Simulation summary

2H-niobium(IV) telluride in P6_3/mmc
functional: HSE06+D3(BJ)
density of states within about 0.4 eV of the Fermi energy: 0.657 states/eV per atom

SrCu3Si2 (strontium copper silicide) in P6_3/mmc
functional: HISS
density of states within about 0.4 eV of the Fermi energy: 0.326 states/eV per atom

RbPbTlBr6 (rubidium lead thallium bromide) in P312
functional: PBEsol+D3(BJ)
calculated Eg^dir: 1.586 eV

Ba2TiS3Se (010) surface in Immm, 4.9 Å film
functional: r²SCAN
valence band maximum below the vacuum level: 4.71 eV

Zn3PBrI2 in Pm, neutral I vacancy (3-fold site), 28-atom cell
functional: PBEsol
remark: doubtful
calculated max. energy gap near EF: 0.566 eV

In3Te4 (indium telluride) in R-3m, point defect Sb_In (site 1 of 2), 1 in 12
functional: optPBE-vdW
density of states within about 0.4 eV of the Fermi energy: 0.323 states/eV per atom

Cs3KCl4 (cesium potassium chloride) in Cmmm, point defect V_K[0], 32-atom cell
functional: LDA
remark: doubtful: the moment doesn't fit the electron count, so bands are partly filled on this k-mesh
calculated max. energy gap near EF: 5.011 eV
calculated electronic gap between occupied and empty levels: 0.000 eV

La8SnSb3Te4 in R-3m, point defect B_i[0], 32-atom cell, from the pure elements
functional: LDA
remark: doubtful: it includes the strain energy of another functional's geometry
E_form: 2.21 eV

K2MnCl4Br2 (101) surface in I4/mmm, 17.0 Å film
functional: PBEsol
surface energy per unit area: 0.07 J/m^2

In2Ga2Al3As7 (indium gallium aluminum arsenide) in Cm, point defect Cd_Al (site 3 of 3), 1 in 9
functional: HSE06
calculated electronic gap between occupied and empty levels: 0.000 eV

Zr3Nb2CN4 in Cm, point defect W_Nb (next to 3 C and 3 N), 1 in 6
functional: PBEsol
remark: doubtful: the cell isn't fully relaxed
density of states within about 0.4 eV of the Fermi energy: 0.343 states/eV per atom

Ag8Cu in P-31m, (0001) surface, 6.9 Å film
functional: HSE03
remark: doubtful
electron work function: 4.39 eV

Eu2PBr in R-3m, (10-10) surface, 6.1 Å film
functional: HSE06
largest atomic spin magnetic moment: 6.931 Bohr magnetons

half-Heusler HfRhAs (110) surface, 10.6 Å film
functional: r²SCAN
avg. NN distance rNN: 2.555 angstrom
extent of the slab's atomic coordinates along the surface normal: 8.677 angstrom
shortest interatomic distance: 2.501 angstrom

Ba2PbB6O12 in R-3, point defect V_O[0] (next to 1 B), 42-atom cell, from the pure elements
functional: HSE06
E_form: 6.01 eV

YAu intermetallic in P2_1/m
functional: HSE06
cell volume per atom: 23.9 Å³/atom
experiment: YAu (Pm-3m): volume = 22.54 Å³/atom (diffraction)